DFT results

NiCeSb (P63/mmc) | r2SCAN | volume: 23.0 Å³ per atom
hexagonal Ag2O (P-3m1) | PBE | volume: 14.7 Å³ per atom [measured: Ag2O (Pn-3m): volume 17.50 Å³/atom (diffraction)]
C2N2S (Pmn21) | r2SCAN+D4 | net magnetic moment: 0.00 μB per atom
TaBaSe3 (P63/mmc) | HSE06 | calculated band gap: 0.00 eV
PbGdLa (P63/mmc) | r2SCAN | net magnetic moment: 2.99 μB per atom
ordered K0.5Na0.5InTe2 (I422) | HSE06 | calculated band gap: 1.55 eV
HfSeS (R-3m) | HSE06 | calculated least direct gap: 2.46 eV
SnCoLi (F-43m) | PBE | net magnetic moment: 0.00 μB per atom